Calculated properties

With DFT (PBEsol), we obtain for TaGe [P2₁3, no. 198] a room-temperature resistivity of 20 μΩ-cm. With DFT (PBEsol), we obtain for SrLaPt₂P₂ [P3̄m1, no. 164] a room-temperature resistivity of 21 μΩ-cm. Calculations on B2 RuAl [Pm-3m] (-0.5% biaxial strain in the (110) plane) with DFT (PBEsol) yield a room-temperature resistivity of 6 μΩ-cm. Experimentally, unstrained RuAl (Pm-3m) has a resistivity of 14.3 μΩ cm (polycrystal, 300 K, van der Pauw). With r2SCAN meta-GGA, we obtain for BaLa [P3̄m1, no. 164] (on the lattice of BaSr) (remark: doubtful) a room-temperature resistivity of 241 μΩ-cm. Calculations on Ta2SiP [P4mm] (on the lattice of W2SiP) with DFT (PBEsol) yield a room-temperature resistivity of 19 μΩ-cm. With DFT (PBEsol), we obtain for La₂AgSn₃ [Cm, no. 8] a room-temperature resistivity of 80 μΩ-cm. With DFT (PBEsol), we obtain for Zr3NbGa2C2 [P3m1] (on the lattice of Zr3NbAl2C2) a room-temperature resistivity of 45 μΩ-cm. Calculations on YRh [P6₃/mmc, no. 194] with DFT (PBEsol) yield a room-temperature resistivity of 18 μΩ-cm. With DFT (PBEsol), we obtain for PtTeSe [P3m1, no. 156] (remark: doubtful: it relaxed to a cell whose proportions differ from the given one's by over 8%) a room-temperature resistivity of 22 μΩ-cm. Calculations on Nb₆MoZn [I4/mmm, no. 139] with r2SCAN meta-GGA yield a room-temperature resistivity of 55 μΩ-cm. Calculations on CaF2-type CoSi₂ (-1% uniaxial strain along [111]) with r2SCAN meta-GGA yield a room-temperature resistivity of 9 μΩ-cm. Measurements on unstrained CoSi2 (fluorite, Fm-3m) find a resistivity of 15 μΩ cm (298 K, approximate). With r2SCAN meta-GGA, we obtain for TaRhZn₂ [P4mm, no. 99] a room-temperature resistivity of 46 μΩ-cm. With DFT (PBEsol), we obtain for Zr2LiAu [P4/mmm] (on the lattice of Zr2PdAu) (remark: doubtful) a room-temperature resistivity of 41 μΩ-cm. Calculations on Ta5Sn [Cmmm] with r2SCAN meta-GGA yield a room-temperature resistivity of 39 μΩ-cm. Calculations on SrAuCuGe₂ [I4̄m2, no. 119] with DFT (PBEsol) yield a room-temperature resistivity of 17 μΩ-cm. With DFT (PBEsol), we obtain for HfZrCSe [P6̄m2, no. 187] a room-temperature resistivity of 14 μΩ-cm. With DFT (PBEsol), we obtain for Y₂NiPtC [P4/mmm, no. 123] a room-temperature resistivity of 26 μΩ-cm. With DFT (PBEsol), we obtain for RuPt₂AuAl₂ [P4̄m2, no. 115] (on the lattice of RuPt2CuAl2) a room-temperature resistivity of 35 μΩ-cm. With r2SCAN meta-GGA, we obtain for Ba₂TiNbO₆ [Fm3̄m, no. 225] (at 4 GPa) a room-temperature resistivity of 16 μΩ-cm. Calculations on Hf₃NbC₂N₂ [P6̄m2, no. 187] with DFT (PBEsol) yield a room-temperature resistivity of 27 μΩ-cm. Calculations on Au₅Ag [P6̄m2, no. 187] with DFT (PBEsol) yield a room-temperature resistivity of 3 μΩ-cm. With r2SCAN meta-GGA, we obtain for AgIrCu [P4/nmm, no. 129] a room-temperature resistivity of 20 μΩ-cm. Calculations on Y₂PdCdAl₄ [Amm2, no. 38] with DFT (PBEsol) yield a room-temperature resistivity of 37 μΩ-cm. Calculations on Ca₃MgN [Pm3̄m, no. 221] with r2SCAN meta-GGA yield a room-temperature resistivity of 17 μΩ-cm.